compound, space group, theory, remark, result, expt.
K₂Mn₂V₉O₁₇, "P1, No. 1", r²SCAN+U, the magnetic order is undecided, max. atomic moment 3.95 μB; net magnetization 0.16 T, -
Ti₂SeBr₄, "Imm2, No. 44", r²SCAN+U+rVV10, -, max. atomic moment 0.89 μB; net magnetization 0.00 T; energy by which FM order is favored over the best competing order -14 meV per magnetic atom, -
U₅CS₃, "P6₃/mcm, No. 193", r2SCAN meta-GGA, -, max. atomic moment 2.17 μB; net magnetization 0.19 T; modulus of the electron spin polarization P(EF) 65 %, -
Mn₄FeGeSb₂, "C222₁, No. 20", r2SCAN meta-GGA, -, max. atomic moment 3.88 μB; net magnetization 1.50 T; modulus of the electron spin polarization P(EF) 3 %; energy by which FM order is favored over the best competing order 17 meV per magnetic atom, -
SrCo₂P₂, "I4/mmm, No. 139", DFT (PBEsol), the magnetic order is undecided, max. atomic moment 0.33 μB; net magnetization 0.10 T; modulus of the electron spin polarization P(EF) 33 %; energy by which FM order is favored over the best competing order 1 meV per magnetic atom, -
CuCrF₆, "P3̄1c, No. 163", r²SCAN+U, -, max. atomic moment 2.18 μB; net magnetization 0.14 T, -
MnCrS₂, "C2/m, No. 12", r2SCAN meta-GGA, -, max. atomic moment 4.26 μB; net magnetization 0.18 T; modulus of the electron spin polarization P(EF) 100 %; energy by which FM order is favored over the best competing order -154 meV per magnetic atom, -
SrCoO3, P4/mbm, r2SCAN meta-GGA, -, max. atomic moment 2.23 μB; net magnetization 0.64 T; modulus of the electron spin polarization P(EF) 11 %; energy by which FM order is favored over the best competing order 16 meV per magnetic atom, "SrCoO3 (cubic perovskite, Pm-3m): ordered moment 2.1 μB (polycrystal, for Co, electrochemical synthesis), saturation moment per atom 0.5 μB"
MnAuSb, "I4̄m2, No. 119", r2SCAN meta-GGA, -, max. atomic moment 4.20 μB; net magnetization 0.00 T; modulus of the electron spin polarization P(EF) 0.0 %; energy by which FM order is favored over the best competing order -172 meV per magnetic atom, MnAuSb (F-43m): ordered moment 4.2 μB (for Mn)
KNi₄F₁₂, "R3, No. 146", r²SCAN+U, -, max. atomic moment 1.65 μB; net magnetization 0.24 T; energy by which FM order is favored over the best competing order 12 meV per magnetic atom, -
TiTeI, "P3̄m1, No. 164", rev-vdW-DF2, the magnetic order is undecided, max. atomic moment 0.73 μB; net magnetization 0.12 T; modulus of the electron spin polarization P(EF) 52 %; energy by which FM order is favored over the best competing order 4 meV per magnetic atom, -
LiCoF₄, "Cc, No. 9", r2SCAN meta-GGA, -, max. atomic moment 3.01 μB; net magnetization 0.00 T; energy by which FM order is favored over the best competing order -40.3 meV per magnetic atom, "LiCoF4 (P21/c): ordered moment 3.62 μB (for Co, 2 K, neutron powder diffraction)"